Computed values

crystal & space group & system & theory & remark & result & experiment \\
\hline
TaZrHfSe$_{6}$ & R3 & 2D slab, 2 layers & rev-vdW-DF2 & - & electronic density of states near the Fermi level (within about 0.2 eV) 0.403 states/eV per atom & - \\
NiFe$_{3}$Ti$_{4}$ & Pmmm & Zr at the Ti position (next to 8 Fe), 1 in 16 & r²SCAN+SOC & - & electronic density of states near the Fermi level (within about 0.4 eV) 0.731 states/eV per atom & - \\
ordered LaPd$_{2}$In$_{0.5}$Al$_{0.5}$ & P$\bar{3}$m1 & (10$\bar{1}$0)-oriented surface, 11.7 Å film & WC & doubtful & electronic density of states near the Fermi level (within about 0.2 eV) 0.564 states/eV per atom & - \\
Sc5HfN6 & C2/m & (010) surface, 9.5 Å film & r²SCAN+SOC & - & E$_{vac}$ − E$_{F}$ 2.26 eV & - \\
Ti$_{2}$CAs & R$\bar{3}$m & - & HSE06 & - & electronic density of states near the Fermi level (within about 0.4 eV) 0.429 states/eV per atom & - \\
W$_{3}$SiO$_{8}$ & Immm & - & PET-OMAD-S (machine-learned potential) & - & modulus of rigidity (Hill average) 86.88 GPa; Young's modulus (Voigt–Reuss–Hill average) 236.8 GPa; highest Γ-point phonon frequency of the simulation cell 858.4 cm-1; ν$_{VRH}$ 0.363; polycrystalline P-wave velocity 6.465 km/s; transverse elastic wave velocity in the polycrystal 2.998 km/s & - \\
Ga$_{2}$InAsSb$_{2}$ & Imm2 & (010)-oriented surface, 12.9 Å film & HSE06 & - & E$_{surf}$ 0.48 J m⁻² & - \\
VNbS$_{5}$ & P2$_{1}$/m & 2D slab, 1 layer & HSE06+D3(BJ) & doubtful: it includes the strain energy of another functional's geometry & ΔE$_{f}$ -0.96 eV/atom & - \\
ordered Hf$_{0.375}$Zr$_{0.375}$Ti$_{0.25}$N & Cm & neutral native N interstitial, 48-atom cell & HISS & - & electronic density of states near the Fermi level (within about 0.4 eV) 0.252 states/eV per atom & - \\
chalcopyrite CuBSe2 & I-42d & - & MS1 & - & mean atomic volume 16.8 Å3/atom & - \\
ordered Rb$_{0.5}$K$_{0.5}$Cl & Fm$\bar{3}$m & - & HSE06 & - & calculated minimum direct band gap 6.357 eV & - \\
GeBi2Te4 & R-3m & - & HSE06 & - & calculated largest E$_{g}$ near the Fermi energy 1.040 eV; calculated energy separation between the highest filled and lowest empty states 1.040 eV & band gap 0.19 eV (trigonal) \\
GeBi$_{4}$Te$_{7}$ & P$\bar{3}$m1 & Y at the Bi position (site 2 of 2), 1 in 16 & HISS & - & calculated largest E$_{g}$ near the Fermi energy 1.252 eV; calculated energy separation between the highest filled and lowest empty states 1.252 eV & undoped GeBi4Te7 (P-3m1): band gap 0.21 eV (powder, temperature dependence of resistivity in the intrinsic region) \\
layered hexagonal MoMgN$_{2}$ & - & Au at the Mo position, 1 in 8 & LDA & doubtful & cell spin magnetic moment 0.248 μ_B; max. atomic spin moment m$_{s}$ 0.034 μ_B & - \\
Ge-III & - & Co at a substitutional site (site 1 of 2), 1 in 48 & HSE06 & - & substitutional energy 2.53 eV & - \\
RbNaPb2As2 & P3m1 & Sb substituting for Pb (site 2 of 2), 1 in 8 & r2SCAN & - & cell parameter a 4.287 angstrom; c 12.08 angstrom; average distance from the dopant site to its 3 nearest neighbors 2.715 angstrom; atomic volume change ΔΩ/Ω$_{0}$ 0.081 % & - \\